formula	space group	case	functional	remark	static permittivity	experiment
Cu2ZnZrSe4	I-42m	+4.5% shear strain between [001] and [100]	PBEsol	doubtful	13.7	-
lanthanum oxide bromide	P4/nmm, #129	-	PBEsol	-	15.3	LaOBr (tetragonal layered, P4/nmm): static permittivity 9 (nanostructure, along c, 300 K, Dirac point shift in dual-gated graphene field-effect devices)
ordered MgS0.6Se0.2Te0.2	Imm2, #44	-	r2SCAN	-	6.7	-
In6WO12	R-3, #148	-3.6% strain along the [0001] axis, no transverse cell relaxation	r2SCAN	-	32.6	-
antifluorite dilithium oxide	-	(110) plane strained biaxially by +2.4%	r2SCAN+D3(BJ)-ATM	-	7.3	unstrained Li2O (Fm-3m): static permittivity 8.1 (single crystal, 298 K)
Mg2CdZnSeS3	Cm	-	r2SCAN	-	7.7	-
PbCO2Cl	C2/m, #12	-	PBEsol	-	30.8	-
TeSO6	R-3, #148	-	r2SCAN	-	19.4	-
ScGaO2Se	P4mm, #99	-	PBEsol	doubtful	14.7	-
BaHN	Cmcm, #63	-	r2SCAN	-	16.4	-
orthorhombic barium silicide	Pnma, #62	-	r2SCAN	doubtful	17.3	-
Cs2LiGaCl6	Fm-3m	at 1 GPa	r2SCAN	-	17.2	-
SrBi2O6	P-31m, #162	-	BLYP	doubtful	12.2	-
zinc monoselenide	P3m1, #156	-	PBEsol	doubtful	10.2	ZnSe (zincblende, F-43m): static permittivity 9.2
lithium metagallate	I-42d, #122	-	r2SCAN+D3(BJ)	-	6.5	LiGaO2 (Pna21): static permittivity 8.5 (for longitudinal-wave transducer element)
Al3BP3As	Pmm2	-0.75% biaxial strain in the (001) plane	r2SCAN	doubtful	10.2	-
SrBiAsO6	P312, #149	-	LDA	-	11.4	-
FrAgS	Cmcm	-	r2SCAN+D3(BJ)	-	7.1	-
lead hafnium oxide	R3m, #160	-	r2SCAN	-	43.9	PbHfO3 (perovskite): static permittivity 100
yttrium orthoniobate	P2/c, #13	at 5 GPa	r2SCAN	-	16.0	-
K2TlTaSe4	I-42m, #121	under biaxial strain of -3.6% in the (001) plane, other dimensions fixed	PBEsol	-	12.8	-
zirconium(IV) molybdate	Pmn21, #31	under biaxial strain of +1.6% in the (001) plane, other dimensions fixed	PBEsol	-	12.5	-
CuHg2ScSe4	I-4, #82	-	PBEsol	doubtful	18.4	-
ordered BeZn0.5Hg0.5S2	P-42m, #111	(001) plane strained biaxially by -0.5%	PBEsol	-	10.3	-
Ir4Sb3AsSe4	R3, #146	-	N12	-	23.7	-
ordered Cd0.5Hg0.25Zn0.25Se0.25S0.75	Pmm2, #25	-	PBEsol	doubtful	12.7	-
InSnF5	Immm, #71	(001) plane strained biaxially by -1.5%	r2SCAN	-	10.8	-
ordered Sc0.5In0.25Al0.25N	R3m, #160	-	r2SCAN	-	35.9	-
ordered AlP0.4Sb0.6	C2, #5	-	PBEsol	doubtful	12.7	-
Al6PAs5	P-4m2, #115	-	PBEsol	-	11.4	-
zinc carbodiimide	I-4m2, #119	-	PBEsol	-	6.7	-
4H-zinc monosulfide	-	uniaxial [11-20] strain of +1%	PBEsol	-	9.0	unstrained ZnS (F-43m): static permittivity 8.9 (300 K, oscillator fit to infrared reflectivity)